Computed values

Compound, Space group, System, Theory, Remark, Result, experimental value
Hf3MoC4, R-3m, "biaxial ε∥ = +0.75%, (0001) plane", PBEsol, -, cell length a 3.228 Å; c 31.21 Å; theoretical density 12.02 g/cm^3; average nearest-neighbour interatomic distance 2.263 Å; shortest center-to-vertex distance in the Hf coordination polyhedron 2.291 Å; largest Hf–ligand distance in the first coordination shell 2.295 Å, -
MnNi2Ge2, Cmcm, "biaxial ε∥ = -2%, (100) plane", LDA, doubtful, cell length a 4.036 Å; length of lattice vector b 6.537 Å; c 9.424 Å; theoretical density 8.485 g/cm^3; average nearest-neighbour interatomic distance 2.293 Å; shortest center-to-vertex distance in the Mn coordination polyhedron 2.493 Å, -
SbFeO3, R3c, -, PBEsol, -, cell length a 5.559 Å; c 13.83 Å; theoretical density 6.075 g/cm^3; average nearest-neighbour interatomic distance 1.954 Å; shortest center-to-vertex distance in the O coordination polyhedron 1.920 Å; largest O–ligand distance in the first coordination shell 2.144 Å, -
Y3Ni13B2, P6/mmm, -, PBE, -, cell length a 4.939 Å; c 10.88 Å, a = 4.942 Å (298 K)
LiNbO3-type magnesium metasilicate, -, "biaxial ε∥ = +1.2%, (0001) plane", PBE, -, cell length a 4.936 Å; c 12.49 Å; theoretical density 3.796 g/cm^3; average nearest-neighbour interatomic distance 1.832 Å; shortest center-to-vertex distance in the O coordination polyhedron 1.780 Å; largest O–ligand distance in the first coordination shell 2.157 Å, "unstrained MgSiO3 (enstatite, orthorhombic, Pbca): density 3.2 g/cm³"
SiGe, Pmma, pressure: 6 GPa, PBEsol, -, cell length a 3.844 Å; length of lattice vector b 3.856 Å; c 5.430 Å; theoretical density 4.156 g/cm^3; average nearest-neighbour interatomic distance 2.338 Å; shortest center-to-vertex distance in the Si coordination polyhedron 2.319 Å, -
CsAuSe, Cmcm, -, PBEsol, -, cell length a 7.139 Å; length of lattice vector b 8.613 Å; c 6.900 Å; theoretical density 6.401 g/cm^3; average nearest-neighbour interatomic distance 2.816 Å; shortest center-to-vertex distance in the Se coordination polyhedron 2.423 Å, "a = 7.165, b = 8.625, c = 6.862 Å (diffraction, on the paper's own axes)"
Co3Ni3Cu2, Pmm2, -, PBEsol, -, cell length a 2.437 Å; length of lattice vector b 4.886 Å; c 7.135 Å; theoretical density 9.381 g/cm^3; average nearest-neighbour interatomic distance 2.435 Å; shortest center-to-vertex distance in the Cu coordination polyhedron 2.437 Å, -
erbium orthoniobate, I-4m2, "biaxial ε∥ = +3%, (001) plane", PBEsol, -, cell length a 4.113 Å; c 10.44 Å; theoretical density 6.096 g/cm^3; average nearest-neighbour interatomic distance 2.020 Å; shortest center-to-vertex distance in the O coordination polyhedron 1.938 Å; largest O–ligand distance in the first coordination shell 2.163 Å, -
AgCu5I6, Pm, +0.75% uniaxial strain along [010], PBE, -, cell length a 7.534 Å; length of lattice vector b 4.376 Å; c 10.70 Å; theoretical density 5.588 g/cm^3; average nearest-neighbour interatomic distance 2.652 Å; shortest center-to-vertex distance in the I coordination polyhedron 2.624 Å, -
Zr4Ti3N7, C2/m, "biaxial ε∥ = -1%, (001) plane", PBEsol, -, cell length a 13.53 Å; length of lattice vector b 3.085 Å; c 7.694 Å; theoretical density 6.760 g/cm^3; average nearest-neighbour interatomic distance 2.151 Å; shortest center-to-vertex distance in the Ti coordination polyhedron 2.105 Å, -
Cd6S3Se2Te, P3m1, "biaxial ε∥ = -0.75%, (0001) plane", PBE, -, cell length a 4.292 Å; c 21.38 Å; theoretical density 5.143 g/cm^3; average nearest-neighbour interatomic distance 2.609 Å; shortest center-to-vertex distance in the Se coordination polyhedron 2.651 Å; largest Se–ligand distance in the first coordination shell 2.685 Å, -
CrVS4, P2/m, +1% biaxial strain in the (001) plane, PBE+D3(BJ), -, cell length a 5.473 Å; length of lattice vector b 3.230 Å; c 5.527 Å; theoretical density 3.929 g/cm^3; average nearest-neighbour interatomic distance 2.326 Å; shortest center-to-vertex distance in the V coordination polyhedron 2.326 Å, -
HfSnS2Se2, P2/m, +1% biaxial strain in the (100) plane, PBE+D3(BJ), -, cell length a 5.876 Å; length of lattice vector b 3.731 Å; c 6.621 Å; theoretical density 5.950 g/cm^3; average nearest-neighbour interatomic distance 2.620 Å; shortest center-to-vertex distance in the Hf coordination polyhedron 2.553 Å, -
ZrNbSi2, Pmmm, -, PBEsol, -, cell length a 3.705 Å; length of lattice vector b 3.808 Å; c 4.662 Å; theoretical density 6.066 g/cm^3; average nearest-neighbour interatomic distance 2.657 Å; shortest center-to-vertex distance in the Zr coordination polyhedron 2.657 Å, -
HfCoGe2Si2, R3m, "biaxial ε∥ = -1%, (11-20) plane", PBE, -, cell length a 3.729 Å; c 24.02 Å; theoretical density 7.486 g/cm^3; average nearest-neighbour interatomic distance 2.390 Å; shortest center-to-vertex distance in the Si coordination polyhedron 2.225 Å; largest Si–ligand distance in the first coordination shell 2.717 Å, -
TaNbO5, Cmcm, pressure: 4 GPa, PBE, -, cell length a 7.369 Å; length of lattice vector b 9.341 Å; c 7.454 Å; theoretical density 4.580 g/cm^3; average nearest-neighbour interatomic distance 1.897 Å; shortest center-to-vertex distance in the Ta coordination polyhedron 1.865 Å, -
WMoO6, Pmm2, "biaxial ε∥ = +1%, (010) plane", PBE, -, cell length a 3.829 Å; length of lattice vector b 7.508 Å; c 4.081 Å; theoretical density 5.319 g/cm^3; average nearest-neighbour interatomic distance 1.827 Å; shortest center-to-vertex distance in the Mo coordination polyhedron 1.715 Å, -
RbCuTiN2, P-4m2, +0.8% biaxial strain in the (110) plane, PBEsol, -, cell length a 3.578 Å; c 6.483 Å; theoretical density 4.499 g/cm^3; average nearest-neighbour interatomic distance 2.197 Å; shortest center-to-vertex distance in the Ti coordination polyhedron 2.015 Å; largest Ti–ligand distance in the first coordination shell 2.015 Å, -
LaLuO3, Pnma, -, LDA, -, cell length a 5.897 Å; length of lattice vector b 8.202 Å; c 5.721 Å; theoretical density 8.686 g/cm^3; average nearest-neighbour interatomic distance 2.197 Å, -
PbHfO2S, P4/mmm, at 3 GPa, LDA, -, cell length a 4.026 Å; c 4.995 Å; theoretical density 9.224 g/cm^3; average nearest-neighbour interatomic distance 2.277 Å; shortest center-to-vertex distance in the Pb coordination polyhedron 2.847 Å; largest Pb–ligand distance in the first coordination shell 3.208 Å, -
nickel gallium oxide, R3m, "ε_[0001] = +1.5%, uniaxial", PBE, -, cell length a 5.919 Å; c 14.79 Å; theoretical density 5.821 g/cm^3; average nearest-neighbour interatomic distance 1.962 Å; shortest center-to-vertex distance in the Ni coordination polyhedron 1.953 Å; largest Ni–ligand distance in the first coordination shell 2.108 Å, -
monoclinic NaOH, P21/m, +1% biaxial strain in the (001) plane, PBEsol, -, cell length a 3.441 Å; length of lattice vector b 3.404 Å; c 5.640 Å; theoretical density 2.108 g/cm^3; average nearest-neighbour interatomic distance 1.416 Å; shortest center-to-vertex distance in the H coordination polyhedron 0.978 Å, unstrained NaOH (Cmcm): density 2.03 g/cm³
Y2Sc2AlIn3N8, P2, -, PBE, -, cell length a 5.662 Å; length of lattice vector b 6.639 Å; c 5.682 Å; theoretical density 6.166 g/cm^3; average nearest-neighbour interatomic distance 2.231 Å; lattice parameter β (conventional cell) 108.7 degrees, -